Computed values

compound & symmetry & system & experiment & functional & remark & result \\
\hline
Ge3SeTe2 & P3m1 & - & - & vdW-DF3-opt2 & - & average volume per atom 25.8 Å³ per atom \\
Ti6ZnGa & Pm-3 & biaxially strained by +4.5% in the (001) plane & - & PET-OMat-S (machine-learned potential) & - & average volume per atom 17.4 Å³ per atom \\
GaAlP2 & R3m & lattice parameters set to GaAlAs2 values & - & revTPSS & - & hole effective mass m_h* harmonically averaged over directions 0.241 m_e \\
Ni3InSnS2 & R-3m & biaxially strained by -0.75% in the (0001) plane & - & HISS & - & computed E_g 0.00 eV \\
MnCo3Fe2Ni2 & P-4m2 & - & - & PBEsol & not the ground state & volumetric mass density 9.019 g cm⁻³; average nearest-neighbor distance 2.455 angstrom; length of lattice vector a 3.475 angstrom; mean Fe-site bond distance (CN = 12) 2.466 angstrom \\
CoTeBr & P3m1 & - & - & rev-vdW-DF2 & - & computed E_g 0.48 eV \\
Lu2InGaC2O2 & P3m1 & - & - & HSE06 & - & computed E_g 2.08 eV \\
LaRuC2 & Cmcm & - & - & r²SCAN+rVV10 & - & density of electronic states g(E) within roughly 0.2 eV on either side of the Fermi level 0.521 states/eV per atom \\
Sn3N4 & Pnma & - & - & PBEsol & - & lowest optical phonon frequency at Γ (imaginary shown as negative) -76.78 cm⁻¹ \\
Cd3S2Se & R3m & - & - & PBEsol & - & conduction-band effective mass 0.09 m_e \\
K3RhO4 & I4/mmm & - & - & MACE-MPA-0 (machine-learned potential) & - & Voigt–Reuss–Hill shear modulus 16.08 GPa; Hill-averaged Young's modulus 41.88 GPa; elastic stiffness constant C11 84.33 GPa; elastic stiffness constant C12 43.11 GPa; elastic stiffness constant C13 13.85 GPa; elastic stiffness constant C33 41.11 GPa \\
C28H20F4N6 & P21/m & under an applied pressure of 3 GPa & C28H20F4N6 (P21/m) at ambient pressure: volume = 10.41 Å³/atom (300 K, diffraction) & rVV10 & - & average volume per atom 8.7 Å³ per atom \\
C14H8Se2 & P21/c & under an applied pressure of 3 GPa & - & HSE06+D3 & - & computed E_g 2.95 eV \\
MoC (molybdenum monocarbide) & P63/mmc & - & - & LDA & - & density of electronic states g(E) within roughly 0.2 eV on either side of the Fermi level 0.348 states/eV per atom; mean Fermi speed 3.539 10⁵ m/s \\
α-trilithium nitride & - & (0001) plane strained biaxially by +2%, remaining dimensions unchanged & unstrained Li3N (hexagonal alpha-Li3N, P6/mmm): band gap = 2.18 eV (single crystal, optical measurement) & GW (G0W0 from PBE) & - & computed E_g 1.71 eV \\
C14H14N4O6 & P-1 & under an applied pressure of 6 GPa & - & PET-OMat-S+D3(BJ) (machine-learned potential) & - & lowest optical phonon frequency at Γ (imaginary shown as negative) 74.64 cm⁻¹ \\
Cs2MgGeS4 & I-42m & - & - & r2SCAN & - & hole effective mass m_h* harmonically averaged over directions 0.982 m_e; Voigt–Reuss–Hill shear modulus 12.73 GPa; Hill-averaged Young's modulus 32.74 GPa; elastic stiffness constant C11 44.40 GPa; elastic stiffness constant C12 10.58 GPa \\
TaW2AlC2 & P63/mmc & - & - & LAK & - & density of electronic states g(E) within roughly 0.4 eV on either side of the Fermi level 0.491 states/eV per atom \\
MoF6 (molybdenum(VI) fluoride) & Pnma & [001] axis strained uniaxially by -0.75% & - & M05-2X & - & computed E_g 9.65 eV \\
Ta2MoWS8 & Pmm2 & - & - & r²SCAN-L & doubtful: it includes the strain energy of another functional's geometry & formation enthalpy -1.05 eV atom⁻¹ \\
V6Ga2C & P4/mmm & - & - & PET-OMat-S (machine-learned potential) & without LO-TO splitting & highest optical phonon frequency at Γ 692 cm⁻¹ \\
PbTl2Se2O8 & R-3m & - & - & HSE06 & - & elastic stiffness constant C33 24.93 GPa; elastic stiffness constant C44 7.50 GPa; ν_VRH 0.350; v_L (polycrystal) 2.144 km/s; transverse wave speed c_T in a polycrystalline solid 1.029 km/s; θ_D from the mean sound velocity 133.1 K \\
ZrTiS4 & P2/m & biaxially strained by +3% in the (100) plane & - & HSE06+D3 & - & computed direct band gap 1.421 eV; E_strained − E_unstrained 18.09 meV atom⁻¹; mean in-plane stress (negative in compression) 4.581 GPa \\
MgCo6GaC2 & Fm-3m & spin-polarized, FM & - & PBEsol & - & density of electronic states g(E) within roughly 0.2 eV on either side of the Fermi level 0.724 states/eV per atom; spin polarization near E_F -28.69 %; maximum local spin moment 0.171 μB \\
AsS3F & Pc & - & - & PET-MAD-S 1.6+D3(BJ) (machine-learned potential) & - & average volume per atom 23.8 Å³ per atom \\
PbSbSe2I & C2/m & under an applied pressure of 3 GPa & - & HSE06 & - & computed E_g 1.26 eV \\
TaMoCo4Al2 & P4/mmm & biaxially strained by +1.5% in the (001) plane & - & PBEsol & - & strain along the (001) plane normal -1.752 % \\
TiV3In2Ge2 & P3m1 & - & - & LDA & - & density of electronic states g(E) within roughly 0.2 eV on either side of the Fermi level 0.821 states/eV per atom \\
Ca2Ag & I4/mmm & - & - & r2SCAN & - & formation enthalpy -0.20 eV atom⁻¹ \\
PtCuSn6 & R-3 & - & - & PET-OMAD-S (machine-learned potential) & - & formation enthalpy -0.11 eV atom⁻¹ \\
Ti2TaC & P63/mmc & - & - & PBEsol & - & density of electronic states g(E) within roughly 0.2 eV on either side of the Fermi level 0.921 states/eV per atom \\
TaAu6Ag & C2/m & - & - & r2SCAN & - & average volume per atom 17.4 Å³ per atom \\